Calculated properties

Compound	Space group	System	Theory	Remark	Result	lab value
tetragonal Li2O	P42/mnm	-	PBE0	-	calculated min. direct gap 5.933 eV	-
monoclinic AuIn4Pd2	C2/m	under +3% shear between [010] and [001]	HSE06	-	calculated E_gap 0.0 eV	-
NaInO2	P63/mmc	-	r²SCAN	-	density 5.626 g/cm3; avg. NN distance r_NN 2.266 Å; a 3.230 Å; cell length c 11.09 Å; mean distance between the indium site and the 6 closest atoms 2.202 Å	-
SnAlF5	Immm	-	GGA-PBEsol	-	mean atomic volume 15 Å3/atom	-
CsCl-type IrSc	-	-	r²SCAN	-	mean atomic volume 17 Å3/atom	volume = 16.48 Å³/atom (diffraction)
orthorhombic AlCo3Mn2	Cmmm	under biaxial strain of +0.75% in the (100) plane	WC	-	density of states within about 0.2 eV of the Fermi energy 0.472 states/eV per atom; DOS spin polarization near E_F 81.62 %; largest local spin magnetic moment μ_spin 2.790 μ_B	-
monoclinic AlGa3GeO8	Cm	-	GGA-PBEsol	-	average electron effective mass 0.29 m0	-
tetragonal AgAl4	I4/m	-	HSE06	-	calculated E_gap 0.0 eV	-
rock-salt CdO	-	under biaxial strain of +1.6% in the (001) plane	PET-OMAD-S (machine-learned potential)	-	strain energy E_s 3.872 meV per atom; half-trace of the in-plane stress tensor (compression negative) 2.872 GPa	-
MoSi2-type AlAu2	-	(001)-plane biaxial strain: +1%, cell clamped out of plane	EAM (force field)	-	strain energy E_s 2.524 meV per atom; half-trace of the in-plane stress tensor (compression negative) 2.284 GPa	-
orthorhombic CoMo2Rh	Pmmm	+1.2% uniaxial strain parallel to [001]	r²SCAN	-	longest Co–neighbour distance in the first coordination sphere 2.710 Å; ⟨ε_⊥⟩ -0.277 %	-
tetragonal As2Ni2Sr	I4/mmm	under biaxial strain of +1.5% in the (100) plane	optB88-vdW	-	mean atomic volume 19 Å3/atom	-
monoclinic O3Ra2Rb2	C2/m	-	r²SCANh	-	calculated E_gap 1.5 eV	-
tetragonal Al2Te3	I41md	-	LDA	-	ΔH_f -0.4 eV per atom	Al2Te3 (phase not stated): formation enthalpy = -78 kcal/mol (298 K, combustion microbomb calorimetry)
orthorhombic Pt5V	Cmmm	-	SevenNet-0 (machine-learned potential)	without LO-TO splitting	highest Γ-point phonon frequency 177 1/cm	-
thortveitite (O7Sc2Si2)	C2/m	+0.5% uniaxial strain parallel to [001]	B1WC	-	calculated min. direct gap 6.298 eV	-